Computed values

compound & symmetry & case & method & remark & result & expt. \\
\hline
SrMgC2O6 & R-3 & +2% biaxial strain in the (0001) plane, other dimensions held & HSE06 & - & calculated smallest valence-to-conduction band gap at the same k-point 7.199 eV & - \\
Cd6S5Se & P31m & - & HSE06 & - & calculated smallest valence-to-conduction band gap at the same k-point 2.094 eV & - \\
Ga2Al3As3Sb2 & Imm2, no. 44 & - & HSE06 & - & calculated smallest valence-to-conduction band gap at the same k-point 1.393 eV & - \\
CaBiO2Cl & Cmcm, no. 63 & in the unit cell of PbBiO2Cl & r2SCAN & - & calculated smallest valence-to-conduction band gap at the same k-point 4.089 eV & - \\
chalcopyrite CuGaTe2 & - & - & r2SCAN & - & calculated smallest valence-to-conduction band gap at the same k-point 0.723 eV & band gap = 1.23 eV (chalcopyrite) \\
TaNbAs2O10 & Amm2, no. 38 & - & r2SCAN & - & calculated smallest valence-to-conduction band gap at the same k-point 3.778 eV & - \\
Ag2PbS3 & Cmc21, no. 36 & - & PBEsol & doubtful: the gap is so narrow that the bands may be crossed or inverted & calculated smallest valence-to-conduction band gap at the same k-point 0.056 eV & - \\
Y2SSe2 & Immm & on the lattice of Sc2SSe2 & PBEsol & doubtful: the gap is so narrow that the bands may be crossed or inverted & calculated smallest valence-to-conduction band gap at the same k-point 0.658 eV & - \\
Li5AuO4 & C2/m & - & r2SCAN & - & calculated smallest valence-to-conduction band gap at the same k-point 2.435 eV & - \\
SrZnO2 & R-3m, no. 166 & +1.2% equibiaxial strain in (0001) & HSE06 & - & calculated smallest valence-to-conduction band gap at the same k-point 4.397 eV; E_strained − E_unstrained 1.368 meV per atom; average in-plane normal stress (+ tensile, − compressive) 1.090 GPa & SrZnO2 (Pnma): band gap = 3.95 eV (nanostructure, optical absorption edge) \\
CsYTe2 & P63/mmc & on the lattice of CsLaTe2 & HSE06 & - & calculated smallest valence-to-conduction band gap at the same k-point 2.828 eV & - \\
Cd2Sn3O8 & C2/m, no. 12 & external pressure of 4.5 GPa & HSE06 & - & calculated smallest valence-to-conduction band gap at the same k-point 3.125 eV & - \\
CdSe & P63/mmc, no. 194 & - & HSE06 & - & calculated smallest valence-to-conduction band gap at the same k-point 0.872 eV & CdSe (P63mc): band gap = 1.8 eV (295 K) \\
wurtzite AlSb & P63mc & - & HSEsol & - & calculated smallest valence-to-conduction band gap at the same k-point 1.554 eV & AlSb (F-43m): smallest direct gap = 2.3 eV \\
AuSCl & P-1, no. 2 & - & optB86b-vdW & - & calculated smallest valence-to-conduction band gap at the same k-point 0.631 eV & - \\
MgZnO2 & P3m1, no. 156 & +2% equibiaxial strain in (0001) & r2SCAN0 & - & calculated smallest valence-to-conduction band gap at the same k-point 4.360 eV & MgZnO2 (alloy, P63mc): band gap = 4.5 eV (film) \\
ScAlN2 & P-4m2, no. 115 & external pressure of 6 GPa & r2SCAN & - & calculated smallest valence-to-conduction band gap at the same k-point 3.368 eV & - \\
Rb4HFBr2 & P2/m & - & HSE06 & - & calculated smallest valence-to-conduction band gap at the same k-point 4.918 eV; G_VRH 7.22 GPa; VRH-averaged elastic modulus E 18.45 GPa; Poisson's ratio (Hill) 0.278; longitudinal sound speed in the polycrystalline material 2.677 km/s; aggregate shear-wave velocity V_S 1.485 km/s & - \\
AgAlTe2 & Pmn21, no. 31 & -0.8% equibiaxial strain in (100) & HSE06 & - & calculated smallest valence-to-conduction band gap at the same k-point 0.794 eV; E_strained − E_unstrained 0.883 meV per atom; average in-plane normal stress (+ tensile, − compressive) -0.556 GPa & unstrained AgAlTe2 (chalcopyrite, I-42d): band gap = 2.35 eV \\
SrGeSe2 & Cm & - & WC & - & calculated smallest valence-to-conduction band gap at the same k-point 1.401 eV & - \\
3R-MoSe2 & - & +0.5% [1-100] uniaxial strain & LDA & - & calculated smallest valence-to-conduction band gap at the same k-point 1.554 eV & unstrained MoSe2 (P63/mmc): smallest direct gap = 1.55 eV (single crystal, 300 K, A exciton transition energy, exciton binding not added, piezoreflectance) \\
Al7P5As2 & R3m & - & LDA & - & calculated smallest valence-to-conduction band gap at the same k-point 2.108 eV & - \\
BaMg2P2 & I4/mmm, no. 139 & - & MVS & - & calculated smallest valence-to-conduction band gap at the same k-point 1.817 eV & - \\
GeSi6C7 & I-4m2, no. 119 & - & HSE06 & - & calculated smallest valence-to-conduction band gap at the same k-point 2.326 eV & - \\